Simulation summary

We ran r2SCAN+U on rhombohedral Co<sub>5</sub>O<sub>8</sub> (R-3m) and found that its density is 5.44 g/cm³.
When rhombohedral LaAcFe<sub>2</sub>O<sub>6</sub> (R-3) is calculated with r2SCAN+U, the net spin moment is 0.0 μB/atom.
When monoclinic LiMn<sub>4</sub>O<sub>8</sub> (Cm) is calculated with r2SCAN+U+rVV10, the maximum local moment m<sub>max</sub> is 3.33 μ_B, the magnetization is 0.00 T and the energetic preference for ferromagnetism over the lowest-lying alternative ordering is -11 meV per magnetic atom.
When monoclinic Cs<sub>3</sub>CuAg<sub>2</sub>P<sub>2</sub> (C2/m) is calculated with r²SCAN, the average volume per atom is 31 Å³/atom.
When tetragonal HfVC (P4/nmm) is calculated with r²SCAN, the maximum local moment m<sub>max</sub> is 0.84 μ_B, the magnetization is 0.00 T, the abs(P(E<sub>F</sub>)) is 0.0 % and the energetic preference for ferromagnetism over the lowest-lying alternative ordering is -37 meV per magnetic atom.
When monoclinic K<sub>3</sub>AlH<sub>6</sub> (P2<sub>1</sub>/c) is calculated with PBE, the average volume per atom is 16 Å³/atom.
We ran r²SCAN on hexagonal ThIr<sub>2</sub>B<sub>3</sub> (P6/mmm) and found that its formation energy from the elements is 0.0 eV per atom.
When hexagonal LaNi<sub>3</sub>In<sub>2</sub> (P6/mmm) is calculated with r²SCAN, the average volume per atom is 18 Å³/atom.
We ran r²SCAN on cubic Laves phase LaAl2 (Fd-3m) and found that its bulk modulus of elasticity is 70 GPa, its modulus of rigidity is 48 GPa and its Young's modulus E is 118 GPa. In the lab, it shows a bulk modulus of 69 GPa.
When monoclinic KNaIrO<sub>4</sub> (C2/c) (element: Ir) is calculated with PBEsol+U+V (U and V by linear response), the maximum atomic moment m<sub>max</sub> within PBEsol+U+V is 0.94 μ_B.
We ran r²SCAN on orthorhombic ordered CsGaTe<sub>1.5</sub>Se<sub>0.5</sub> (Imm2) and found that its formation energy from the elements is -0.9 eV per atom.
When tetragonal Co<sub>5</sub>NiPt<sub>2</sub> (P4/mmm) (double counting: fixed, kelvin: 1200) is calculated with PBEsol+DMFT at 1200 K with a fixed double counting, paramagnetic, the DMFT gap in the paramagnetic phase is 0.0 eV, the ratio of the DMFT effective mass to the band mass is 2.5, the DMFT Sommerfeld coefficient C<sub>el</sub>/T per formula unit is 142.0 mJ/(mol K²), the maximum persistent local magnetic moment along one axis in the paramagnetic state (DMFT) is 1.3 μ_B and the maximum DMFT instantaneous local moment √⟨m_z²⟩ is 1.78 μ_B.
We ran r2SCAN+U on monoclinic FeZrI<sub>4</sub>Br<sub>2</sub> (C2/m) and found that its maximum local moment m<sub>max</sub> is 3.58 μ_B, its magnetization is 0.00 T and its energetic preference for ferromagnetism over the lowest-lying alternative ordering is -3 meV per magnetic atom.
When tetragonal Ta<sub>5</sub>Os<sub>2</sub>Ir<sub>4</sub>Ge<sub>5</sub> (I-4) is calculated with PBE, the density is 14.33 g/cm³, the energy relative to the most stable decomposition products is 104 meV/atom, the cohesive energy of the solid is 6.98 eV per atom and the Fermi-level density of states is 0.50 per eV per atom.
When PbSn(BO3)2 (P-31c) is calculated with r²SCAN, the formation energy from the elements is -2.1 eV per atom.
When monoclinic HgWO<sub>4</sub> (C2/c) is calculated with HSE06, the formation energy from the elements is -1.5 eV per atom. In experiments on it, the formation enthalpy is -937 kJ/mol, or -1.62 eV/atom (298 K).
When beta-MgCl<sub>2</sub> is calculated with vdW-DF3-opt2, the E<sub>exfol</sub> is 13.2 meV/Å².
We ran r²SCAN on TiNb6Be (Pm-3) and found that its density is 7.47 g/cm³, its energy relative to the most stable decomposition products is 104 meV/atom, its cohesive energy of the solid is 5.83 eV per atom and its Fermi-level density of states is 1.07 per eV per atom.
When tetragonal HfZr<sub>2</sub>W<sub>6</sub> (I4<sub>1</sub>/amd) is calculated with r²SCAN, the net spin moment is 0.0 μB/atom.
When hexagonal NbCoB (P-62m) (spin polarisation off) is calculated with r²SCAN, the computed electronic band gap is 0.0 eV.
When monoclinic Rb<sub>3</sub>HSe<sub>2</sub>O<sub>8</sub> (C2/c) is calculated with r2SCAN+rVV10, the average volume per atom is 17 Å³/atom. In the lab, Rb3HSe2O8 (C2) shows a volume of 16.71 Å³/atom (4 K, diffraction).
When tetragonal Ca<sub>2</sub>FeO<sub>3</sub>Br (P4/nmm) is calculated with r2SCAN+U, the net spin moment is 0.0 μB/atom.
When orthorhombic MnFeNiAs (Cmcm) is calculated with r²SCAN, the density is 7.46 g/cm³, the energy relative to the most stable decomposition products is 67 meV/atom, the cohesive energy of the solid is 4.10 eV per atom and the Fermi-level density of states is 0.45 per eV per atom.
When tetragonal ordered Ba<sub>1.5</sub>Ca<sub>0.5</sub>AuBi (P4<sub>2</sub>/mcm) is calculated with r2SCAN+rVV10, the average volume per atom is 33 Å³/atom.